{"formula": "KSbS2", "sg": "#15", "xc": "r2SCAN+rVV10", "cell volume per atom [Å^3/atom]": 28.6}
{"formula": "AlVFe2", "sg": "#225", "xc": "DFT-PBEsol", "cell volume per atom [Å^3/atom]": 11.2}
{"formula": "BaBeSi2O6", "sg": "P21", "xc": "DFT-r2SCAN", "cell volume per atom [Å^3/atom]": 12.1}
{"formula": "Sn", "sg": "#63", "experiment": "Sn (I41/amd): volume = 27.06 Å³/atom (298 K, diffraction)", "xc": "DFT-PBE", "cell volume per atom [Å^3/atom]": 39.7}
{"formula": "FeNiRbCl6", "sg": "#149", "xc": "DFT-r2SCAN", "cell volume per atom [Å^3/atom]": 27.6}
{"formula": "Mn3MgCuO8", "sg": "#12", "xc": "DFT-r2SCAN", "cell volume per atom [Å^3/atom]": 10.7}
{"formula": "PaBiBa2O6", "sg": "#148", "xc": "DFT-r2SCAN", "cell volume per atom [Å^3/atom]": 17.5}
{"formula": "CuPrSe2", "sg": "#14", "experiment": "volume = 22.32 Å³/atom (diffraction)", "xc": "r2SCANh", "cell volume per atom [Å^3/atom]": 22.9}
{"formula": "Cu2La2KAs3", "sg": "#166", "xc": "DFT-r2SCAN", "cell volume per atom [Å^3/atom]": 24.8}
{"formula": "Np3Te4", "sg": "I-43d", "experiment": "volume = 29.71 Å³/atom (diffraction)", "xc": "r2SCAN+rVV10", "cell volume per atom [Å^3/atom]": 30.1}
{"formula": "Pd2AuAl", "sg": "P4/mmm", "xc": "DFT-r2SCAN", "cell volume per atom [Å^3/atom]": 15.1}
{"formula": "Co11O16", "sg": "C2/m", "xc": "r2SCAN+U", "cell volume per atom [Å^3/atom]": 9.6}
{"formula": "Cu3Ce3Sb4", "sg": "#220", "xc": "r2SCAN+rVV10", "cell volume per atom [Å^3/atom]": 23.2}
{"formula": "Mn2ZrSi2", "sg": "#139", "xc": "DFT-r2SCAN", "cell volume per atom [Å^3/atom]": 14.5}
{"formula": "PON", "sg": "C2", "xc": "DFT-PBE", "cell volume per atom [Å^3/atom]": 18.9}
{"formula": "scheelite-type NaIO4", "experiment": "volume = 14.18 Å³/atom (diffraction)", "xc": "DFT-r2SCAN", "cell volume per atom [Å^3/atom]": 13.9}
{"formula": "Zn2Y", "sg": "#191", "xc": "DFT-r2SCAN", "cell volume per atom [Å^3/atom]": 20.0}
{"formula": "Cu2Nb7Ti5", "sg": "#99", "xc": "DFT-r2SCAN", "cell volume per atom [Å^3/atom]": 16.7}
{"formula": "Mo2PrCsO8", "sg": "#49", "experiment": "volume = 16.91 Å³/atom (diffraction)", "xc": "DFT-HSE06", "cell volume per atom [Å^3/atom]": 17.6}
{"formula": "Pt2CoMn", "sg": "#123", "xc": "DFT-r2SCAN", "cell volume per atom [Å^3/atom]": 14.1}
{"formula": "RuTa4C3", "sg": "#166", "xc": "DFT-PBE", "cell volume per atom [Å^3/atom]": 12.6}
{"formula": "Co2YB2", "sg": "#70", "experiment": "Co2YB2 (I4/mmm): volume = 11.84 Å³/atom (diffraction)", "xc": "DFT-PBE", "cell volume per atom [Å^3/atom]": 12.1}
{"formula": "Cr5KO2N4", "sg": "#164", "xc": "DFT-r2SCAN", "cell volume per atom [Å^3/atom]": 9.9}
{"formula": "NbEr5Ba14O24", "sg": "#148", "xc": "DFT-HSE06", "cell volume per atom [Å^3/atom]": 18.0}